First-principles data

According to r²SCAN, MnTe [Cmcm, no. 63] has a theoretical band gap of 0.00 eV. Experiment gives MnTe (P63/mmc) a band gap of 1.3 eV (roughly, an indirect gap, at liquid-helium temperature, on a bulk sample).
At the GGA-PBE level, Cs2S3 [Cmc21] (+5.4% shear strain between [010] and [001]) shows a theoretical band gap of 1.35 eV.
At the r²SCAN+rVV10 level, CoRu [R-3m, no. 166] (at the lattice parameters of CoFe) shows a theoretical band gap of 0.00 eV.
At the GLLB-SC level, Ge3Si13 [Cm, no. 8] (+0.8% (001) biaxial strain) shows a theoretical band gap of 0.88 eV.
According to PBE+D4, In2GaSb3 [Imm2, no. 44] (-0.8% strain applied along the [010] axis) has a theoretical band gap of 0.00 eV.
According to DFT-LDA, Ir3Pb [Pm-3m] has a theoretical band gap of 0.00 eV.
According to revTPSS, MgCu2SiSe4 [Pmn2_1, no. 31] has a theoretical band gap of 1.09 eV.
According to HSEsol, Y2GeSiO7 [Cm, no. 8] has a theoretical band gap of 6.20 eV.
At the GLLB-SC level, Ba2TiSnO6 [Pmm2, no. 25] (external pressure of 3 GPa) shows a theoretical band gap of 3.99 eV.
At the HSEsol level, a nanosheet of InGaS2 shows a theoretical band gap of 2.71 eV.
According to DFT-LDA, In2AlPAs2 [Cm, no. 8] (external pressure of 1.5 GPa) has a theoretical band gap of 0.78 eV.
According to GW (G0W0@PBEsol), Ga3PAs2 [P3m1] (+1% biaxial strain in the (0001) plane) has a theoretical band gap of 1.04 eV.
According to GGA-PBE, LiBeSb [P6_3/mmc, no. 194] has a theoretical band gap of 0.95 eV.
At the GGA-PBE level, PbBi [Fm-3m, no. 225] shows a theoretical band gap of 0.00 eV.
According to r²SCAN, B2 RuAl [Pm-3m] (on the lattice of RuSi) has a theoretical band gap of 0.00 eV. Measurements on unstrained RuAl (Pm-3m) find a band gap of 0 eV (metallic, no gap).
According to TPSS, Mo2O3S3 [C2/m, no. 12] has a theoretical band gap of 0.00 eV.